First-principles data

| formula | space group | theory | remark | result | measured |
|---|---|---|---|---|---|
| rhombohedral TaHfC₂ | R3m | SevenNet-0 (machine-learned potential) | - | modulus of rigidity (Hill average) 117.0 GPa; Young's modulus (Voigt–Reuss–Hill average) 306.6 GPa; single-crystal elastic constant C11 430.4 GPa; single-crystal elastic constant C12 165.7 GPa; single-crystal elastic constant C13 184.5 GPa; single-crystal elastic constant C33 498.5 GPa | TaHfC2 (alloy, Fm-3m): Young's modulus = 549 GPa (95.7% dense) |
| In5Ga2As7 | R3m | DFT-PBEsol | - | modulus of rigidity (Hill average) 28.71 GPa; Young's modulus (Voigt–Reuss–Hill average) 73.95 GPa; single-crystal elastic constant C11 100.2 GPa; single-crystal elastic constant C12 38.50 GPa; single-crystal elastic constant C13 33.31 GPa; single-crystal elastic constant C33 112.2 GPa | - |
| cubic CoRh₇ | Fm-3m | PET-OMat-S (machine-learned potential) | not the ground state | modulus of rigidity (Hill average) 135.5 GPa; Young's modulus (Voigt–Reuss–Hill average) 338.2 GPa; single-crystal elastic constant C11 351.2 GPa; single-crystal elastic constant C12 159.5 GPa; single-crystal elastic constant C44 170.9 GPa; Poisson's ratio (Hill) 0.248 | - |
| tetragonal MoCuAl₂ | P4/mmm | SevenNet-l3i5 (machine-learned potential) | - | modulus of rigidity (Hill average) 48.69 GPa; Young's modulus (Voigt–Reuss–Hill average) 133.4 GPa; single-crystal elastic constant C11 215.9 GPa; single-crystal elastic constant C12 125.5 GPa; single-crystal elastic constant C13 163.0 GPa; single-crystal elastic constant C33 206.9 GPa | - |
| PdPt3Zn4 | P4/mmm | PET-OMAD-S (machine-learned potential) | - | modulus of rigidity (Hill average) 65.86 GPa; Young's modulus (Voigt–Reuss–Hill average) 175.8 GPa; single-crystal elastic constant C11 284.8 GPa; single-crystal elastic constant C12 107.7 GPa; single-crystal elastic constant C13 149.5 GPa; single-crystal elastic constant C33 214.9 GPa | - |
| rhombohedral In₃Ga₂Al₂As₇ | R3m | PET-OMAD-S+D3(BJ) (machine-learned potential) | - | modulus of rigidity (Hill average) 29.15 GPa; Young's modulus (Voigt–Reuss–Hill average) 75.95 GPa; single-crystal elastic constant C11 108.5 GPa; single-crystal elastic constant C12 43.99 GPa; single-crystal elastic constant C13 37.30 GPa; single-crystal elastic constant C33 123.8 GPa | - |
| hexagonal BaPdO₃ | P6₃22 | SevenNet-l3i5 (machine-learned potential) | - | modulus of rigidity (Hill average) 30.59 GPa; Young's modulus (Voigt–Reuss–Hill average) 81.24 GPa; single-crystal elastic constant C11 98.51 GPa; single-crystal elastic constant C12 58.63 GPa; single-crystal elastic constant C13 50.48 GPa; single-crystal elastic constant C33 228.2 GPa | - |
| tetragonal Cs₂CaH₂F₂ | I4/mmm | PET-MAD-S 1.6+D3(BJ) (machine-learned potential) | - | modulus of rigidity (Hill average) 15.53 GPa; Young's modulus (Voigt–Reuss–Hill average) 38.68 GPa; single-crystal elastic constant C11 70.33 GPa; single-crystal elastic constant C12 14.07 GPa; single-crystal elastic constant C13 8.40 GPa; single-crystal elastic constant C33 37.61 GPa | - |
| rhombohedral MgSc₂GeO₆ | R3 | SevenNet-0 (machine-learned potential) | - | modulus of rigidity (Hill average) 77.20 GPa; Young's modulus (Voigt–Reuss–Hill average) 199.1 GPa; single-crystal elastic constant C11 291.7 GPa; single-crystal elastic constant C12 136.9 GPa; single-crystal elastic constant C13 91.98 GPa; single-crystal elastic constant C33 219.7 GPa | - |
| tetragonal RbLiO | P4/nmm | DFT-PBEsol | - | modulus of rigidity (Hill average) 9.89 GPa; Young's modulus (Voigt–Reuss–Hill average) 22.30 GPa; single-crystal elastic constant C11 74.41 GPa; single-crystal elastic constant C12 3.91 GPa; single-crystal elastic constant C13 2.76 GPa; single-crystal elastic constant C33 1.25 GPa | - |
| orthorhombic VTaNbC₃ | Imm2 | PET-OMat-S (machine-learned potential) | - | modulus of rigidity (Hill average) 172.9 GPa; Young's modulus (Voigt–Reuss–Hill average) 431.9 GPa; Poisson's ratio (Hill) 0.249; longitudinal acoustic velocity (polycrystalline average) 7.428 km/s; transverse sound velocity vt of the polycrystalline aggregate 4.296 km/s; Debye temperature derived from elastic moduli 645.2 K | - |
| tetragonal Sc₂O₂BrI | P4mm | PET-OMat-S+D3(BJ) (machine-learned potential) | - | modulus of rigidity (Hill average) 19.67 GPa; Young's modulus (Voigt–Reuss–Hill average) 52.41 GPa; single-crystal elastic constant C11 165.2 GPa; single-crystal elastic constant C12 38.49 GPa; single-crystal elastic constant C13 17.91 GPa; single-crystal elastic constant C33 56.76 GPa | - |
| orthorhombic BaCdSnO₄ | Pmc2₁ | DFT-PBEsol | - | modulus of rigidity (Hill average) 40.64 GPa; Young's modulus (Voigt–Reuss–Hill average) 104.7 GPa; Γ-point frequency of the computational cell's topmost phonon branch 562.2 cm-1; formation energy referenced to the Pbam phases of Ba₂SnO₄ and Cd₂SnO₄ 19.07 meV atom⁻¹; Poisson's ratio (Hill) 0.288; longitudinal acoustic velocity (polycrystalline average) 4.495 km/s | - |
| SnHg3Se2Te2 | Fmm2 | MACE-MPA-0 (machine-learned potential) | - | modulus of rigidity (Hill average) 5.13 GPa; Young's modulus (Voigt–Reuss–Hill average) 13.86 GPa; Poisson's ratio (Hill) 0.352; longitudinal acoustic velocity (polycrystalline average) 1.635 km/s; transverse sound velocity vt of the polycrystalline aggregate 0.782 km/s; Debye temperature derived from elastic moduli 86.15 K | - |
| CaFe2HfO6 | R3 | DFT-PBEsol | not the ground state; doubtful | modulus of rigidity (Hill average) 65.40 GPa; Young's modulus (Voigt–Reuss–Hill average) 173.3 GPa; single-crystal elastic constant C11 300.7 GPa; single-crystal elastic constant C12 163.9 GPa; single-crystal elastic constant C13 110.1 GPa; single-crystal elastic constant C33 186.1 GPa | - |
| Pt2Fe7 | P-31m | EAM (force field) | doubtful: the cell is unstable against strain in DFT | modulus of rigidity (Hill average) 32.92 GPa; Young's modulus (Voigt–Reuss–Hill average) 91.84 GPa; single-crystal elastic constant C11 243.4 GPa; single-crystal elastic constant C12 124.2 GPa; single-crystal elastic constant C13 82.43 GPa; single-crystal elastic constant C33 250.0 GPa | - |
| monoclinic BeCuGaSe₃ | Cm | SevenNet-0+D3(BJ) (machine-learned potential) | - | modulus of rigidity (Hill average) 27.62 GPa; Young's modulus (Voigt–Reuss–Hill average) 73.44 GPa; Poisson's ratio (Hill) 0.329; longitudinal acoustic velocity (polycrystalline average) 4.543 km/s; transverse sound velocity vt of the polycrystalline aggregate 2.292 km/s; Debye temperature derived from elastic moduli 282.1 K | - |
| VCo3Te4 | P-43m | DFT-PBEsol | - | modulus of rigidity (Hill average) 19.53 GPa; Young's modulus (Voigt–Reuss–Hill average) 52.52 GPa; single-crystal elastic constant C11 79.24 GPa; single-crystal elastic constant C12 44.91 GPa; single-crystal elastic constant C44 21.28 GPa; Poisson's ratio (Hill) 0.345 | - |
| RbTlO2 | R-3m | DFT-PBEsol | - | modulus of rigidity (Hill average) 29.99 GPa; Young's modulus (Voigt–Reuss–Hill average) 80.02 GPa; single-crystal elastic constant C11 126.1 GPa; single-crystal elastic constant C12 77.55 GPa; single-crystal elastic constant C13 46.43 GPa | - |
| HfNbSi2C4 | P3m1 | MACE-MPA-0 (machine-learned potential) | - | modulus of rigidity (Hill average) 42.58 GPa; Young's modulus (Voigt–Reuss–Hill average) 117.0 GPa; single-crystal elastic constant C11 240.0 GPa; single-crystal elastic constant C12 106.1 GPa; single-crystal elastic constant C13 101.8 GPa; single-crystal elastic constant C33 295.2 GPa | - |
| CaMg2Se3 | Immm | PET-OMAD-S (machine-learned potential) | - | modulus of rigidity (Hill average) 36.81 GPa; Young's modulus (Voigt–Reuss–Hill average) 91.44 GPa; Poisson's ratio (Hill) 0.242; longitudinal acoustic velocity (polycrystalline average) 5.128 km/s; transverse sound velocity vt of the polycrystalline aggregate 2.991 km/s; Debye temperature derived from elastic moduli 353.0 K | - |
| CaClI | C2/m | rVV10 | - | modulus of rigidity (Hill average) 6.25 GPa; Young's modulus (Voigt–Reuss–Hill average) 16.74 GPa; Poisson's ratio (Hill) 0.340 | - |
| MgIn4GaO8 | R3m | MACE-MPA-0 (machine-learned potential) | - | modulus of rigidity (Hill average) 53.13 GPa; Young's modulus (Voigt–Reuss–Hill average) 139.1 GPa; Γ-point frequency of the computational cell's topmost phonon branch 533.9 cm-1; formation energy referenced to the F-43m phases of MgGa₅O₈ and MgIn₅O₈ 12.42 meV atom⁻¹; Poisson's ratio (Hill) 0.309; longitudinal acoustic velocity (polycrystalline average) 5.611 km/s | - |
| tetragonal Ag₂CdSiSe₄ | I-42m | DFT-PBEsol | - | modulus of rigidity (Hill average) 15.45 GPa; Young's modulus (Voigt–Reuss–Hill average) 42.59 GPa; single-crystal elastic constant C11 71.10 GPa; single-crystal elastic constant C12 51.83 GPa; single-crystal elastic constant C13 51.64 GPa | - |
| Ba2CaMg6Sb6 | P-31m | PET-OMat-S (machine-learned potential) | - | modulus of rigidity (Hill average) 23.65 GPa; Young's modulus (Voigt–Reuss–Hill average) 58.43 GPa; Γ-point frequency of the computational cell's topmost phonon branch 241.3 cm-1; formation energy referenced to the P-3m1 phases of CaMg₂Sb₂ and BaMg₂Sb₂ 14.29 meV atom⁻¹; Poisson's ratio (Hill) 0.235; longitudinal acoustic velocity (polycrystalline average) 4.062 km/s | - |
| tetragonal Ga₂SiS | I-42d | MACE-MPA-0 (machine-learned potential) | - | modulus of rigidity (Hill average) 27.23 GPa; Young's modulus (Voigt–Reuss–Hill average) 71.40 GPa; single-crystal elastic constant C11 100.3 GPa; single-crystal elastic constant C12 52.76 GPa; single-crystal elastic constant C13 46.88 GPa; single-crystal elastic constant C33 79.23 GPa | - |
| cubic Mn₄Pt₄BiSb₃ | P-43m | PET-OMat-S (machine-learned potential) | - | modulus of rigidity (Hill average) 35.90 GPa; Young's modulus (Voigt–Reuss–Hill average) 96.39 GPa; single-crystal elastic constant C11 139.9 GPa; single-crystal elastic constant C12 83.01 GPa; single-crystal elastic constant C44 41.95 GPa; Poisson's ratio (Hill) 0.343 | - |
| tetragonal Hf₄SiP | I422 | SevenNet-0 (machine-learned potential) | - | modulus of rigidity (Hill average) 67.91 GPa; Young's modulus (Voigt–Reuss–Hill average) 179.5 GPa; single-crystal elastic constant C11 249.5 GPa; single-crystal elastic constant C12 105.3 GPa; single-crystal elastic constant C13 138.8 GPa; single-crystal elastic constant C33 244.0 GPa | - |
| rhombohedral HgIn₂Se₂ | R-3m | PET-OMAD-S (machine-learned potential) | doubtful: it relaxed to a cell whose proportions differ from the given one's by over 8% | modulus of rigidity (Hill average) 9.30 GPa; Young's modulus (Voigt–Reuss–Hill average) 23.37 GPa; single-crystal elastic constant C11 47.89 GPa; single-crystal elastic constant C12 11.83 GPa; single-crystal elastic constant C13 7.86 GPa; single-crystal elastic constant C33 15.34 GPa | - |
| orthorhombic MnCo₂In₃ | Cmmm | SevenNet-l3i5 (machine-learned potential) | - | modulus of rigidity (Hill average) 35.70 GPa; Young's modulus (Voigt–Reuss–Hill average) 93.99 GPa; Poisson's ratio (Hill) 0.316; longitudinal acoustic velocity (polycrystalline average) 4.119 km/s; transverse sound velocity vt of the polycrystalline aggregate 2.135 km/s; Debye temperature derived from elastic moduli 270.1 K | - |
| cubic ZrRuCoGa | F-43m | hybrid DFT (HSE06) | - | modulus of rigidity (Hill average) 115.9 GPa; Young's modulus (Voigt–Reuss–Hill average) 291.7 GPa; single-crystal elastic constant C11 346.5 GPa; single-crystal elastic constant C12 128.8 GPa; single-crystal elastic constant C44 120.8 GPa; Poisson's ratio (Hill) 0.259 | - |
| Ca2TaNO3 | Cmcm | SevenNet-0 (machine-learned potential) | - | modulus of rigidity (Hill average) 66.36 GPa; Young's modulus (Voigt–Reuss–Hill average) 169.0 GPa; Poisson's ratio (Hill) 0.273; longitudinal acoustic velocity (polycrystalline average) 6.220 km/s; transverse sound velocity vt of the polycrystalline aggregate 3.474 km/s; Debye temperature derived from elastic moduli 478.4 K | - |